Calculated properties

An Ir-for-Pt substitution in In3Pt2 (P-3m1) (1-in-12 replacement) was studied in r²SCAN, where its density of states N(E) averaged over approximately E_F ± 0.4 eV equals 0.230 states/eV per atom.

Within r²SCAN, PtNi3La2Si2Ge2 (I212121) is found to have an avg. distance from Si to its 4 NNs of 2.403 angstrom.

Within HISS, InFeHf2(110) (P4/mmm) (film thickness 8.6 Å) is found to have a density of states N(E) averaged over approximately E_F ± 0.2 eV of 0.631 states/eV per atom.

Within PBEsol, the (010) surface of Co5PdNi6 (Cmmm) (5.2 Å film) is found to have a magnetic moment of 1.18 Bohr magnetons per atom.

Within r²SCAN, a neutral In vacancy in MnAgIn2Se4 (I-42m) (32-atom cell) is found to have a density of states N(E) averaged over approximately E_F ± 0.4 eV of 0.138 states/eV per atom, a spin polarization P close to the Fermi level of -22.72 %, a total magnetization of the cell of 19.48 μB and a maximum local spin moment of 4.407 μB.

ZnGdAsO(100) (P4/nmm) (film thickness 7.9 Å) was studied in HSE06, where its ionisation energy equals 4.00 eV.

Within OFR2, a neutral In-on-Sc antisite defect in InHfSc2C (P4/mmm) (supercell size: 30 atoms) is found to have a density of states N(E) averaged over approximately E_F ± 0.4 eV of 0.413 states/eV per atom.

A neutral Hf-on-Cu antisite defect (11-fold site) in Al2Cu4HfSr (P-6m2) (32-atom supercell, referenced to the pure elements) was studied in SevenNet-l3i5 (machine-learned potential), where its defect formation enthalpy ΔH_f equals 1.46 eV.

Ga2InSb3(010) (Cmc21) (film thickness 11.4 Å) was studied in HSE06, where its EA equals 3.98 eV.

Within PET-OMat-S (machine-learned potential), WNbTa2C2 (P3m1) is found to have a volume per atom of 13.7 A^3/atom.

The (11-20) surface of RaPbTeO6 (P312) (8.3 Å film) was studied in HSE12s (remark: doubtful: it includes the strain energy of another functional's geometry), where its γ_surf equals 0.95 J m-2.

Within rev-vdW-DF2, a neutral S vacancy (site 4 of 4) in SnGeSSe (Pm) (32-atom supercell, referenced to the pure elements) (remark: doubtful) is found to have a defect formation enthalpy ΔH_f of 1.72 eV.

Within MS0, a Zn-for-In substitution in InAgPdHf (F-43m) (1-in-8 replacement) is found to have a density of states N(E) averaged over approximately E_F ± 0.4 eV of 0.410 states/eV per atom.

Ir2YB2(010) (Fddd) (film thickness 4.6 Å) was studied in r²SCAN+SOC, where its work function equals 4.55 eV.

An Au-for-Ga substitution in chalcopyrite GaCuS2 (I-42d) (12.5% Au doping) was studied in LDA, where its maximum local spin moment equals 0.000 μB.

Within HSE06+D3, a sheet of Sb2STe2 (Pm) (2 layers) (remark: doubtful) is found to have a reciprocal of the direction-averaged inverse hole effective mass of 0.888 m_0.

The neutral Se self-interstitial in Cu3Sr2Se2O2 (I4/mmm) (supercell size: 36 atoms) was studied in PBEsol (remark: doubtful: a missing or small moment may come from starting with too little spin, or none), where its density of states N(E) averaged over approximately E_F ± 0.4 eV equals 0.307 states/eV per atom.

Within LDA, K4Ag2SbBi (Amm2) is found to have a conduction-band effective mass of 0.38 m_0.

Within r²SCAN0, Ca3NiMnO6 (R-3c) (remark: not the ground state) is found to have a calculated energy gap of 5.09 eV.

Within r²SCAN, InTa3 (Pm-3n) is found to have a unit cell dimension a of 5.299 angstrom.

Within HSE06, a neutral vanadium vacancy in V3P (Pm-3n) (supercell size: 32 atoms) (remark: doubtful: the average over energy may be far from the value at the Fermi level itself, and can even change the other way) is found to have a density of states N(E) averaged over approximately E_F ± 0.4 eV of 0.413 states/eV per atom.

In the lab, MgO2 (Pa-3) shows an optical gap of 4.41 eV (nanostructure, UV-Vis absorption). Within HSE06, an Al-for-Mg substitution in MgO2 (Pa-3) (1-in-16 replacement) (remark: doubtful: the run may have ended in a false, metastable or unconverged electronic or spin state) is found to have a calculated maximum gap around the Fermi energy of 4.675 eV and a calculated energy of the lowest unoccupied state relative to the highest occupied state of 0.000 eV.

A (110)-cut slab of BiPdCa (roughly 7 Å in thickness, outermost Ca sites occupied by Sr) was studied in r²SCAN, where its work function equals 3.18 eV.

Sr3Zn6Al3SiGe2 (C2) was studied in PBEsol, where its E_form equals -0.36 eV per atom.